DFT results

DFT-r2SCAN predicts that Sr3Ca4Zn8OsC16O48 (R-3) has a net spin moment of 0.00 μB/atom. the study of adsorption in HSE06 (starting from r2SCAN's structures) gives the (100) facet of scandium gallium oxide (Sc2Ga4O9) (C2/m) an adsorption energy E_ads of H2O calculated with the HSE06 hybrid functional of -0.58 eV. Measurements on InAgTe2 (I-42d) find a volume of 33.02 Å³/atom (diffraction). r2SCAN+rVV10 predicts that chalcopyrite InAgTe2 has a V/N of 33.4 Å³/atom. r2SCAN+rVV10 predicts that barium nickel germanide (BaNi2Ge2) (I4/mmm) has a ρ_calc of 6.67 g cm⁻³, an energy above the convex hull of competing phases of 30 meV/atom, a cohesive energy per atom of 4.53 eV atom⁻¹ and a DOS at the Fermi level of 0.54 per eV per atom. r2SCAN+rVV10 gives CsAsSeS5 (P1) a V/N of 29.6 Å³/atom. r2SCAN+U+rVV10 predicts that the (011) surface of Ba2VI6 (P21/c) has a surface energy of 0.30 J m⁻². r2SCAN+rVV10 gives magnesium zinc technetium telluride (Mg12Zn3TcTe16) (I-43m) a ρ_calc of 4.21 g cm⁻³, an energy above the convex hull of competing phases of 82 meV/atom and a cohesive energy per atom of 3.10 eV atom⁻¹. DFT-r2SCAN gives barium vanadium carbide (BaV4C4) (P-42m) a calculated bandgap energy of 0.00 eV. DFT-r2SCAN predicts that a (021)-oriented Sr32Ge7RuN32 surface (C2) has a surface energy of 0.68 J m⁻². rev-vdW-DF2 gives RuIr8(NH3)2(AsS)8(S2) (P21/c) a formation energy of -0.51 eV atom⁻¹. DFT-PBEsol gives the (211) facet of hafnium zirconium germanide (HfZr2Ge) (P4_2/n) a surface energy of 2.01 J m⁻². r2SCAN+U predicts that a (111)-oriented double perovskite MoNiBa2O6 surface has a surface energy of 1.04 J m⁻². DFT-r2SCAN gives Ta6PdTe (Cmcm) a modulus of rigidity (G) of 40 GPa and a Young's modulus of elasticity of 110 GPa. As measured, LaNiO3 (R-3c) has a volume of 11.25 Å³/atom (diffraction). DFT-HSE06 predicts that lanthanum nickel oxide (LaNiO3) (R-3) has a V/N of 11.3 Å³/atom. DFT-r2SCAN gives the (10-10) facet of iron vanadium nitride (FeV3N4) (P6_3/mmc) a WF of 4.80 eV. As measured, Ta (bcc, Im-3m) has a mean surface energy of 2.8 J/m². DFT-r2SCAN predicts that beta-Ta (P42/mnm) has an elongation of the equilibrium crystal shape of 1, a flatness of the Wulff construction of 1.02, a proportion of the equilibrium particle surface occupied by the dominant facet type of 27 %, a ⟨γ⟩_Wulff of 2.80 J m⁻², a 5 nm particle formation energy of 0.387 eV atom⁻¹ and a sphericity (Wulff construction) of 0.97. r2SCAN+rVV10 gives the (0001) facet of rubidium lithium scandium oxide (RbLiSc2O4) (P6_3/mmc) a semi-local DFT ionization potential (IP) of 1.23 eV and an electron affinity (semilocal DFT) of -2.87 eV. r2SCAN+rVV10 predicts that thallium magnesium telluride (Tl2Mg5Te8) (I-4m2) has a modulus of rigidity (G) of 13 GPa and a Young's modulus of elasticity of 33 GPa. DFT-r2SCAN gives a (100)-oriented C54 TiGe2 surface a surface energy of 1.31 J m⁻². r2SCAN+rVV10 gives LiAs3O8 (P2_1/c) a V/N of 8.9 Å³/atom. DFT-r2SCAN gives the Hf-Ni-Pt compound HfNi2Pt (P4/mmm) a compression modulus of 216 GPa. DFT-HSE06 gives BiOS (I4/mmm) a calculated smallest direct band-gap energy Eg,dir of 1.77 eV. r2SCANh predicts that Ga8In9Cu18SbO36 (P-3m1) has a bandgap calculated with spin–orbit coupling (SOC) of 1.69 eV, a ρ_calc of 6.36 g cm⁻³ and an energy above the convex hull of competing phases of 82 meV/atom. DFT-r2SCAN predicts that the (10-10) surface of Co3ZnB2 (P6/mmm) (no spin) has a WF of 4.33 eV. DFT-r2SCAN gives titanium vanadium tin carbide (Ti7V2Sn2C8) (P3m1) a formation energy of -0.78 eV atom⁻¹. r2SCAN, against HSE06's band edges predicts that interstitial copper (Cu_i) in HfGaLaBaO6 (R3) has a donor level below the CBM of 1.74 eV, an acceptor CTL w.r.t. VBM of 4.44 eV and a depth of the defect's deepest level from the nearer band edge of 2.34 eV. DFT-r2SCAN gives Si2BAs (I-42d) a modulus of rigidity (G) of 96 GPa and a Young's modulus of elasticity of 224 GPa. DFT-r2SCAN gives Nb2C (Fd-3m) a net spin moment of 0.00 μB/atom. DFT-r2SCAN gives Zr8CuN8S5 (R3m) a V/N of 14.7 Å³/atom. r2SCAN+rVV10 predicts that the Pt-Ni-Al compound Pt2NiAl (I4/mmm) has a net spin moment of 0.00 μB/atom. DFT-r2SCAN gives interstitial H in ZnTe (F-43m) an E_bind (single H interstitial) of -1.96 eV, a V(host + one H atom) − V(host) of 11.3 Å³ and a M_tot(host cell + one H atom) − M_tot(host cell) of 0.00 Bohr magnetons. DFT-r2SCAN gives silver aluminum tin selenide (AgAlSnSe4) (I-4) a ρ_calc of 4.95 g cm⁻³, an energy above the convex hull of competing phases of 7 meV/atom and a cohesive energy per atom of 3.43 eV atom⁻¹.